DFT results

wolframite-type ScNbO4 / PBEsol / bulk modulus K 175 GPa
cubic perovskite KMgF3 / PBE / calculated bandgap 7.4 eV
monoclinic Ti2MoPtSi4 (#6), under 8 GPa / PBE / density of states within about 0.2 eV of the Fermi energy 0.470 states/eV per atom
tetragonal ordered Sn0.5Ge0.5O2 (#119), uniaxial [001] strain of +2.4% / r2SCAN (remark: without LO-TO splitting) / ω_max(Γ) 824 1/cm
rock salt HfN (#225) / LDA / mean atomic volume 11 Å^3/atom; vs experimental value: volume 11.53 Å³/atom (diffraction)
cubic LuCu2Tl (#225) / PBEsol / density of states within about 0.2 eV of the Fermi energy 0.302 states/eV per atom / mean Fermi velocity ⟨v_F⟩ 8.050 10⁵ m/s / polycrystalline shear modulus in the Voigt-Reuss-Hill approximation 39.71 GPa / Hill-averaged Young's modulus 105.2 GPa / elastic constant C11 130.3 GPa / elastic constant C12 84.95 GPa
TaNbSe2S2I4, sheet, +0.75% uniaxial strain in its plane, at right angles to a shortest lattice vector / PBE / valence band maximum below the vacuum level 5.0 eV
tetragonal TiIn (#123) / r2SCAN / Debye temperature derived from elastic moduli 366.5 K